First-principles data

When NiAs-type NbS (under biaxial strain of +3% in the (10-10) plane) is calculated with LAK, the mean density of states in a window of roughly ±0.2 eV centred on EF is 0.717 states/eV per atom, the average vF is 5.085 10⁵ m/s, the strain energy is 22.52 meV/atom and the mean in-plane stress σ∥ (positive = tensile) is 7.349 GPa. When PdAlTe4 (C2/m) (-2.4% biaxial strain in the (001) plane) is calculated with OFR2, the mean density of states in a window of roughly ±0.2 eV centred on EF is 0.471 states/eV per atom. We ran r2SCAN meta-GGA on Mg2Y6Ga3Si (I4mm) (-0.8% biaxial strain in the (001) plane) (remark: without LO-TO splitting) and found that its highest-frequency Γ mode without LO–TO splitting is 242 cm^-1. When cubic Ba₂HfTaO₆ (barium hafnium tantalum oxide) (Fm-3m) is calculated with DFT-LDA, the mean density of states in a window of roughly ±0.2 eV centred on EF is 0.184 states/eV per atom. When B1 ScSe (under biaxial strain of -2% in the (001) plane) is calculated with HSE06 hybrid DFT, the lowest optical phonon frequency at Γ (imaginary shown as negative) is 233.8 cm^-1. We ran PBEsol+D3(BJ) on tetragonal Ag₂ZnPbS₄ (silver zinc lead sulfide) (I-42m) (at 3 GPa) and found that its calculated band gap Eg is 0.00 eV. We ran r2SCAN+rVV10 on hexagonal intermetallic ZrPtGa (P6₃/mmc) and found that its E_form is -1.00 eV atom⁻¹. We ran HSE06 hybrid DFT on monoclinic ordered Ba₂Mg₀.₅Cd₀.₅Bi₂ (Cm) (remark: doubtful: it includes the strain energy of another functional's geometry) and found that its E_mix (ref. Ba₂MgBi₂ and Ba₂CdBi₂, both Cmc21) is 0.106 meV/atom. When hexagonal WAs₂ (tungsten arsenide) (P6₃/mmc) is calculated with HSE06 hybrid DFT, the lowest optical phonon frequency at Γ (imaginary shown as negative) is 54.37 cm^-1. When rhombohedral intermetallic Hf₂Ti₂Ru (R-3m) is calculated with HISS (remark: without LO-TO splitting), the highest-frequency Γ mode without LO–TO splitting is 279 cm^-1. We ran TPSSh on Mg2CdHgZn2Te6 (P2) (+2.4% biaxial strain in the (001) plane) and found that its calculated band gap Eg is 0.89 eV. When orthorhombic V₂CuS₄ (vanadium copper sulfide) (Imm2) (at 5 GPa) is calculated with HSE06 hybrid DFT, the calculated band gap Eg is 0.00 eV. Measurements on V2CuS4 (spinel, Fd-3m) at ambient pressure find a band gap of 0 eV (a metal, no gap). When omega-phase Ti is calculated with HSE06 hybrid DFT, the volume per atom is 16.9 Å³ per atom. Measurements on Ti (P63/mmc) find a volume of 17.66 Å³/atom (diffraction). When trigonal ordered Cd₀.₁₂₅Hg₀.₁₂₅Zn₀.₇₅S (P3m1) is calculated with DFT (PBEsol), the volume per atom is 20.5 Å³ per atom. When tetragonal VWTaO₆ (vanadium tungsten tantalum oxide) (P4₂nm) is calculated with HSE06 hybrid DFT (remark: not the ground state; doubtful), the calculated band gap Eg is 0.74 eV. We ran SCAN on Sc2SbSe (P4/mmm) and found that its mean density of states in a window of roughly ±0.2 eV centred on EF is 0.446 states/eV per atom and its average vF is 5.595 10⁵ m/s.